Computed values

We ran r²SCAN on iridium (ε = +3.6% along [001], all other strain components zero) and found that its ρλ perpendicular to the c-axis is 3.936 10⁻¹⁶ Ω m², its ρλ product along [001] is 3.647 10⁻¹⁶ Ω m², its E_strain is 34.09 meV atom⁻¹ and its tension-positive uniaxial stress is 20.45 GPa.
We ran GGA-PBEsol on rock-salt CsBr in Fm-3m and found that its volume is 47 Å3/atom.
We ran PET-OMAD-S (machine-learned potential) on silicon carbide in P3m1 and found that its volume is 11 Å3/atom. As measured, SiC (24-layer polytype, R3m) has a volume of 10.37 Å³/atom (diffraction).
When ordered Cs₀.₅Rb₀.₅Cl in P4/mmm is calculated with GGA-PBEsol, the v_t (polycrystal) is 1.530 km s⁻¹ and the Debye temperature from elastic constants is 150.8 K.
When HAlO₂ in Pmn2₁ is calculated with HSE06, the calculated E_g^dir is 7.980 eV.
When cubic ReO3 in Pm-3m is calculated with r²SCAN (remark: without LO-TO splitting), the maximum zone-center phonon frequency (no LO-TO splitting) is 691 cm-1.
We ran PW91 on cadmium telluride (at 4 GPa) and found that its CBM effective mass is 0.07 mₑ. Measurements on CdTe (F-43m) at ambient pressure find an electron mass of 0.11 m_e (density-of-states).
We ran PET-MAD-S 1.6+D3(BJ) (machine-learned potential) on WZ indium phosphide and found that its volume is 25 Å3/atom. In the lab, InP (F-43m) shows a volume of 25.27 Å³/atom (diffraction).
We ran GGA-PBEsol on Ruddlesden-Popper strontium orthotitanate in I4/mmm (-2% (001) biaxial strain) and found that its a-axis lattice constant is 3.798 Å, its c-axis lattice parameter is 12.69 Å, its volumetric mass density is 5.206 g/cm3, its average nearest-neighbor distance ⟨d_NN⟩ is 2.096 Å, its d_min(Ti–first shell) is 1.899 Å and its first-shell Ti bond distance (max.) is 2.010 Å. Experimentally, unstrained Sr2TiO4 (I4/mmm) has a density of 4.7 g/cm³. Experimentally, unstrained Sr2TiO4 (tetragonal layered perovskite, I4/mmm) has a = 3.879, c = 12.593 Å (powder, from SrCO3 + TiO2, annealed 1100 C, X-ray diffraction).
We ran PET-OMAD-S (machine-learned potential) on ordered AlSb₀.₇₅As₀.₂₅ in P4̄3m and found that its polycrystalline longitudinal elastic wave velocity v_l is 4.793 km s⁻¹, its v_t (polycrystal) is 2.714 km s⁻¹ and its Debye temperature from elastic constants is 297.8 K.
When Ti₂HfCN₂ in I4/mmm is calculated with PET-OMat-S (machine-learned potential), the lowest zone-centre optic mode frequency (negative when imaginary) is 179.5 cm-1.
We ran GGA-PBEsol on Ta₂CoNi in Pmmm and found that its ΔH_f is -0.2 eV per atom.